Calculated properties

alpha-V2O5 in Pmmn was studied in PBEsol, where its atomic volume equals 13 Å³ per atom. Experimentally, it has a volume of 12.91 Å³/atom (diffraction).
Within PBEsol, Ga2PtY2 in C2/m is found to have a θD from the mean sound velocity of 276.3 K.
Neutral antisite gold on the zirconium sublattice (Au_Zr) in Heusler InAu2Zr in Fm-3m (32-atom cell, from the pure elements) was studied in r2SCAN, where its defect formation enthalpy ΔHf equals 2.1 eV.
Within r2SCAN, TiHf4N4 in I4/m is found to have an atomic volume of 12 Å³ per atom.
Within TM, a tin atom occupying an indium lattice site (Sn_In) in InLuO3 in Pnma (1 in 8) is found to have a computed largest energy gap near the Fermi level of 2.484 eV and a computed gap between the highest occupied and lowest unoccupied levels of 0.000 eV.
Within HLE16, RbGeSbBr6 in P312 is found to have a mean electronic dielectric constant ε∞ of 3.352, a directionally averaged long-wavelength refractive index of 1.831 and a signed birefringence (nε − nω) of -0.280.
The (11-20) surface of CaCu2Al in R3m (8.3 Å film) was studied in PBEsol, where its E_vac − EF equals 3.8 eV.
Within PET-OMat-S (machine-learned potential), Ni8Co4FeMn in Cm is found to have an enthalpy of formation of 0.0 eV/atom.
Within r2SCAN, a selenium atom occupying an oxygen lattice site (Se_O) in delafossite AlCuO2 in R-3m (1 in 14) is found to have a unit cell dimension a of 2.904 Å, a length of lattice vector c of 17.11 Å, an average of the 4 shortest interatomic distances from the doping site of 2.410 Å and a relative variation of the volume per atom of 5.125 %.
Neutral antisite lead on the germanium sublattice (Pb_Ge) in a sheet of PbGe2Br6 (27-atom cell) was studied in LDA, where its computed largest energy gap near the Fermi level equals 2.397 eV and its computed gap between the highest occupied and lowest unoccupied levels equals 2.397 eV.
Within r2SCAN, a cadmium atom occupying an aluminum lattice site (Cd_Al) (next to 11 Mo and 1 Nb) in Al4Mo11Nb in Amm2 (1 in 8) is found to have a density of states N(E) averaged over approximately EF ± 0.4 eV of 0.406 states/eV per atom.
Within HSE06, the HfSi2C3(100) surface in Imm2 (6.4 Å film) is found to have a specific surface energy of 2.1 J m⁻².
An indium atom occupying a cadmium lattice site (In_Cd) (site 2 of 5) in ZnCd5S5Te in Cm (20% In) was studied in LDA, where its computed gap between the highest occupied and lowest unoccupied levels equals 0.000 eV.
Within r2SCAN, the Rb2SiH5F(100) surface in I4mm (11.4 Å film) is found to have a VBM depth below vacuum of 4.5 eV.
The (001) surface of VNbO4 in C2/m (18.7 Å film) was studied in r2SCAN, where its maximum spin magnetic moment on a single atom equals 1.553 μ_B.
Within PBE0-1/3, a carbon atom occupying an oxygen lattice site (C_O) (3-fold site) in M'-TaGdO4 (6.25% C) (remark: doubtful) is found to have a computed largest energy gap near the Fermi level of 3.961 eV.
Within r2SCAN+D3(BJ)+SOC, a niobium atom occupying a molybdenum lattice site (Nb_Mo) (site 3 of 3) in Mo6W in I4/mmm (3.33% Nb) is found to have a density of states N(E) averaged over approximately EF ± 0.4 eV of 0.540 states/eV per atom.
Within PBEsol, the VInSe2(11-20) surface in P-6m2 (6.6 Å film) is found to have a specific surface energy of 0.9 J m⁻².
Hf substituting for K in KNbO3 in Pm (1 in 6) was studied in DD-r2SCANH (remark: doubtful), where its cell spin magnetic moment equals 0.000 μ_B and its maximum spin magnetic moment on a single atom equals 0.000 μ_B.
The (110) surface of CaZnSn in F-43m (9.3 Å film) was studied in HSE06, where its computed E_gap equals 0.2 eV.
Within r2SCAN, AuNi2Zr2 in P4/mbm is found to have a density of states N(E) averaged over approximately EF ± 0.4 eV of 0.666 states/eV per atom.
the AlFeCu2O4(10-10) surface in P-3m1 (12.2 Å film) was studied in PBEsol (remark: doubtful: the run may have ended in a false, metastable or unconverged electronic or spin state), where its specific surface energy equals 0.9 J m⁻².
Within PBEsol, the AuMoTi2(110) surface in Fm-3m (8.9 Å film) is found to have an E_vac − EF of 4.6 eV.
Within MGGAC, Li3IrO4 in P-1 is found to have a maximum spin magnetic moment on a single atom of 1.154 μ_B.
the Sr2AsCl(11-20) surface in R-3m (11.1 Å film) was studied in GW (G0W0 from r2SCAN), where its computed smallest valence-to-conduction band gap at the same k-point equals 2.097 eV.
the HgCd2MgTe4(11-20) surface in P3m1 (9.2 Å film) was studied in HSE06, where its electron affinity (EA) equals 3.7 eV.
Within HLE17, FeCaTeO6 in P312 is found to have a maximum spin magnetic moment on a single atom of 3.528 μ_B.
Within LDA, Ti2SrBaO6 in R3m is found to have a computed E_gap of 1.9 eV. Measurements on Ba0.5Sr0.5TiO3 (alloy, Pm-3m) find an optical gap of 3.05 eV (film, spin-coated at 5500 rpm on Si, annealed at 850 C, Tauc plot from reflectance).
The (11-20) surface of CrIr in P-6m2 (6.6 Å film) was studied in LDA, where its computed E_gap equals 0.0 eV.
Within MACE-MPA-0 (machine-learned potential), the Zn2Rh2Sr(100) surface in I4/mmm (4.3 Å film) is found to have a specific surface energy of 0.9 J m⁻².
Within r2SCAN+SOC, AlGa2P2Sb in Imm2 is found to have a computed smallest valence-to-conduction band gap at the same k-point of 1.201 eV.
A calcium atom occupying a strontium lattice site (Ca_Sr) in CrB-type SrGe in Cmcm (1 in 16) was studied in PBEsol, where its substitution energy equals 0.0 eV.